First-principles data

monoclinic ordered Mg<sub>0.25</sub>Zn<sub>0.75</sub>O in Pm, -1.5% [001] uniaxial strain | HSE06@PBE | calculated E<sub>g</sub> 3.1 eV [measured: Mg0.25Zn0.75O (alloy, P63mc): band gap = 3.83 eV (film, optical absorption)]
CrNi6Pb in P4/mmm | MACE-MPA-0 (machine-learned potential) | elastic stiffness coefficient c<sub>44</sub> 76.08 GPa | Poisson's ratio (Hill) 0.309 | longitudinal acoustic velocity (polycrystalline average) 5.032 km/s | transverse acoustic velocity v<sub>T</sub> in polycrystalline form 2.647 km/s | θ<sub>D</sub>^el 379.8 K